K3YF6 (P21/c) | MS2 | theoretical energy gap: 7.00 eV
YCd4O(BO3)3 (Cm), geometry optimized with r2SCAN | PBEsol with ACBN0's U's | theoretical energy gap: 4.20 eV
Y3Sc2Al3O12 (Ia-3d) | B3LYP | theoretical energy gap: 6.38 eV; vs experiment: band gap = 6.0 eV (garnet, 298 K)
Tb3Fe5O12 (Ia-3d) | revPBE (remark: 4f levels left out) | theoretical energy gap: 0.77 eV
KSb5S8 (Pc) | HSEsol | theoretical energy gap: 2.14 eV; vs experiment: optical gap = 1.82 eV (crystalline)
Li2WO4 (R-3) | B3LYP | theoretical energy gap: 7.06 eV; vs experiment: optical gap = 4.1 eV (direct-transition Tauc fit, Kubelka-Munk Tauc plot)
cubic perovskite CsCaCl3 (Pm-3m) | HSE06+D3 | theoretical energy gap: 6.88 eV
chalcopyrite CdSnAs2 | vdW-DF-cx | theoretical energy gap: 0.00 eV; vs experiment: band gap = 0.26 eV
SrBi2Nb2O9 (Cmc21), on the r2SCAN structure | r²SCAN0 | theoretical energy gap: 4.65 eV; vs experiment: band gap = 3.43 eV (orthorhombic)
wakefieldite (YVO4), geometry optimized with r2SCAN | DD-RSH-CAM with spin-orbit coupling | theoretical energy gap: 6.11 eV; vs experiment: band gap = 3.78 eV (optical absorption)
Pb4Ga4GeS12 (P-421c) | OFR2 | theoretical energy gap: 2.36 eV; vs experiment: band gap = 2.28 eV (optical absorption edge)
skutterudite CoP3 | B3LYP | theoretical energy gap: 0.59 eV; vs experiment: optical gap = 0.45 eV (at an unstated temperature)